Computed values

Calculations on CoRh₂Sb (I4/mmm) with DFT (PBEsol) yield a magnetic moment of 0.51 μB per atom. Experiment gives it a saturation moment per atom of 0.65 μB (tetragonal D0_22 Heusler, single crystal, 2 K, magnetometry).